DFT results

cubic Rb2MgCdF6 (Fm-3m), ε_biax = +1% in the (001) plane
functional: GGA-PBEsol
volume: 15.3 Å³ per atom

tetragonal ZrIr2Co (P4/mmm)
functional: PET-OMat-S (machine-learned potential)
volume: 14.9 Å³ per atom

Sb2Se2Te (R-3m), +2% uniaxial strain along [0001]
functional: rVV10
volume: 30.4 Å³ per atom
expt.: unstrained Sb2Se2Te (R3m): volume = 28.79 Å³/atom (diffraction)

tetragonal Co4NiAl5 (P4/mmm)
functional: r2SCAN meta-GGA
volume: 11.4 Å³ per atom

GeSiC2 (R3m)
functional: r2SCAN+rVV10
volume: 12.1 Å³ per atom

tetragonal Ca2LaIn9 (P4/mmm)
functional: MACE-MPA-0 (machine-learned potential)
volume: 26.8 Å³ per atom

tetragonal Ba4CuAuAs2 (P4/mmm)
functional: r2SCAN meta-GGA
volume: 31.4 Å³ per atom

rhombohedral Mg2ScWO6 (R3), ordering with R3 symmetry, 25% of pairs unlike
functional: GGA-PBEsol
volume: 10.9 Å³ per atom

tetragonal TaMo3Ru10Co2 (I4/mmm)
functional: GGA-PBEsol
volume: 13.5 Å³ per atom

monoclinic GeCl3F3Si (C2/m), at 2 GPa
functional: r2SCAN+D3(BJ)
volume: 20.2 Å³ per atom

orthorhombic Ir3B2 (Imma)
functional: MACE-MPA-0 (machine-learned potential)
volume: 11.8 Å³ per atom

orthorhombic ordered W0.5Mo0.5Se2 (Cmm2)
functional: rev-vdW-DF2
volume: 20.9 Å³ per atom

Hf5Al2N3 (R-3m), -1% uniaxial strain along [11-20]
functional: r2SCAN meta-GGA
volume: 14.7 Å³ per atom

trigonal Zr4SnS7Se3 (P3m1)
functional: PET-OMAD-S+D3(BJ) (machine-learned potential)
volume: 21.3 Å³ per atom

Mg4HgTe5 (R-3m), at 2 GPa
functional: GGA-PBEsol
volume: 25.3 Å³ per atom

velikite (Cu2HgSnS4), at 6 GPa
functional: r2SCAN meta-GGA
volume: 19.9 Å³ per atom

orthorhombic C2H6Te2 (P212121)
functional: r2SCAN+rVV10
volume: 14.1 Å³ per atom

tetragonal Zn3S2Se (P-4m2)
functional: Stillinger-Weber (force field)
volume: 20.8 Å³ per atom

orthorhombic Sr4MgZn3Ge4 (Imm2)
functional: SevenNet-0 (machine-learned potential)
volume: 26.0 Å³ per atom

Sc2VPO8 (I-4m2), at 1.5 GPa
functional: GGA-PBEsol
volume: 11.0 Å³ per atom

V4ZnC2As (P-6m2)
functional: GGA-PBEsol
volume: 11.6 Å³ per atom

tetragonal ZnAc2O4 (I4/mmm), ε_biax = -0.5% in the (001) plane
functional: GGA-PBEsol
volume: 14.5 Å³ per atom

tetragonal Ti5MoCo4 (P4/mmm), ε_biax = +0.75% in the (001) plane
functional: EAM (force field)
volume: 14.8 Å³ per atom

tetragonal LaFeSi (P4/nmm), ε_biax = +3% in the (100) plane
functional: SevenNet-0 (machine-learned potential)
volume: 20.8 Å³ per atom